r2SCAN meta-GGA predicts that Ga2Cu2Se3S (C2, no. 5) has a ρ_calc of 5.299 g/cc, an average nearest-neighbour interatomic distance of 2.337 Å, a cell parameter a of 12.24 Å, a cell parameter along the b axis of 5.546 Å, a lattice parameter c of 5.528 Å and a lattice parameter β (conventional cell) of 116.5 °.
r2SCAN meta-GGA gives PtNi2B3 (C2/m, no. 12) a V/N of 9.7 Å³/atom.
GGA-PBEsol gives CaSr2SbBrCl2 (P4/mmm, no. 123) a mean electronic dielectric constant ε∞ of 4.698 and an orientationally averaged refractive index in the long-wavelength limit of 2.168.
HSE06 hybrid DFT gives Ga6PdNd (P4/mmm, no. 123) a calculated bandgap energy of 0.00 eV.
GGA-PBEsol gives thortveitite-type In2Si2O7 a lowest optical phonon frequency at Γ (imaginary shown as negative) of 106.3 cm-1, a mean electronic dielectric constant ε∞ of 3.514 and an orientationally averaged refractive index in the long-wavelength limit of 1.875.
HSE03 predicts that CaNi2InZn2 (P-3m1) (on the lattice of CaNi2AgZn2) has a N(E) within ~0.2 eV of EF of 0.330 states/eV per atom.
SG4 predicts that Al2CaS4 (I422, no. 97) has a compression modulus of 44 GPa.
r2SCAN meta-GGA predicts that Na2ZnSnS4 (I-42m) has a direction-averaged hole mass mh (harmonic mean) of 1.580 m₀.
r2SCAN+D3(BJ)-ATM gives Al3InP2As2 (R3m, no. 160) (+2% equibiaxial strain in (0001)) a mean electronic dielectric constant ε∞ of 8.447 and an orientationally averaged refractive index in the long-wavelength limit of 2.906.
HSE06 hybrid DFT gives YVOSe2 (C2/m) (at 10 GPa) a magnetization M of 0.40 μB per atom.
r2SCAN+D4 predicts that Ba2SeH2 (P-3m1, no. 164) (under 8 GPa) has a static εr of 8.7.
CHGNet 0.3.0 (machine-learned potential) gives Ti6O (P-31m, no. 162) (+2% axial strain along [11-20] at fixed cross-section) a strain energy Es of 2.195 meV atom⁻¹ and a tension-positive uniaxial stress of 2.090 GPa.
CHGNet 0.3.0 (machine-learned potential) gives Cd4Zn2SeTe5 (P3m1, no. 156) a V/N of 32.8 Å³/atom.
rev-vdW-DF2 gives Ni2CuPt3Nb6 (C2/m, no. 12) (under 20 GPa) a N(E) within ~0.4 eV of EF of 0.611 states/eV per atom.
r2SCAN meta-GGA predicts that YScIn2N4 (P4mm) (-1% uniaxial strain along [001]) has a cell parameter a of 3.350 Å, a lattice parameter c of 9.186 Å, a ρ_calc of 6.757 g/cc, an average nearest-neighbour interatomic distance of 2.250 Å, a minimum first-shell coordination distance d_min of N of 2.214 Å and a d_max from N to its first coordination shell of 2.442 Å.
GGA-PBEsol gives Cd5S3Se2 (R-3m) a lowest optical phonon frequency at Γ (imaginary shown as negative) of 24.23 cm-1.
TASK predicts that monoclinic ZrO2 has a calculated bandgap energy of 4.89 eV. As measured, it has a band gap of 5.5 eV.
GGA-PBEsol gives Zn3CdSe3Te (Cm, no. 8) (-3% axial strain in the [001] direction) a lowest optical phonon frequency at Γ (imaginary shown as negative) of 29.07 cm-1.
r2SCAN meta-GGA gives periclase (MgO) (shear strain of +3% between the [001] and [110] directions) a strain energy Es of 4.089 meV atom⁻¹ and a shear stress of 4.701 GPa.
r2SCAN+D3(BJ) gives Li2TeIBr5 (Cm) (+2% uniaxial strain along [100]) a calculated bandgap energy of 2.17 eV.
r2SCAN0 gives zinc-blende ZnO (-1.6% equibiaxial strain in (110)) a calculated bandgap energy of 3.38 eV. Experiment gives unstrained ZnO (zinc blende, F-43m) a band gap of 3.27 eV.
SG4 gives Ni2LiP2 (I4/mmm, no. 139) (+3% equibiaxial strain in (001)) a N(E) within ~0.2 eV of EF of 0.494 states/eV per atom, a strain energy Es of 12.94 meV atom⁻¹ and a direction-averaged in-plane stress σip (positive for tension) of 5.484 GPa.
r2SCAN meta-GGA gives AuRbSe2O8 (P-1, no. 2) a static εr of 6.6.
HSE06 hybrid DFT predicts that NiTiGe (Pnma, no. 62) (+0.75% equibiaxial strain in (001)) (remark: doubtful: the gap is so narrow that the bands may be crossed or inverted) has a calculated direct band gap of 0.363 eV.
HSE06 hybrid DFT predicts that ThAg2K2S4 (C2/m, no. 12) has a lowest optical phonon frequency at Γ (imaginary shown as negative) of 57.52 cm-1.
HSE06 hybrid DFT gives K2S2O5 (P2_1/m, no. 11) (-1.5% equibiaxial strain in (001)) a lowest optical phonon frequency at Γ (imaginary shown as negative) of 45.32 cm-1.
HSE06 hybrid DFT predicts that GaNaGe (P6_3/mmc, no. 194) has a calculated bandgap energy of 0.68 eV.
MACE-MPA-0 (machine-learned potential) predicts that Y6BiO12 (R-3) (-4.5% biaxial strain in the (11-20) plane, other dimensions held) has a strain energy Es of 62.88 meV atom⁻¹ and a direction-averaged in-plane stress σip (positive for tension) of -17.23 GPa.
r2SCAN+D4 gives Hg4SSe2Te (P-4m2, no. 115) an enthalpy of formation of -0.22 eV per atom.
r2SCAN meta-GGA gives wurtzite GaP (+1.5% equibiaxial strain in (10-10)) a lowest optical phonon frequency at Γ (imaginary shown as negative) of 83.85 cm-1, a mean electronic dielectric constant ε∞ of 9.318 and an orientationally averaged refractive index in the long-wavelength limit of 3.053. When unstrained GaP (cubic, F-43m) is measured, the electronic permittivity is 9.11. When unstrained GaP (zincblende, F-43m) is measured, the refractive index is 3.45 (298 K).
GGA-PBEsol predicts that VWTa2 (P4/mmm, no. 123) has an orientationally averaged ρλ figure of merit of 4.929 10⁻¹⁶ Ω m², a bulk resistivity × MFP, basal plane of 4.856 10⁻¹⁶ Ω m², a ρλ along the c-axis of 5.083 10⁻¹⁶ Ω m², a ν (Hill average) of 0.370, a longitudinal acoustic velocity (polycrystalline average) of 4.497 km/s and a S-wave velocity of the polycrystalline material of 2.039 km/s.
PBE0-1/3 gives Al6As5Sb (P3m1, no. 156) (+3% equibiaxial strain in (0001)) a calculated direct band gap of 2.555 eV.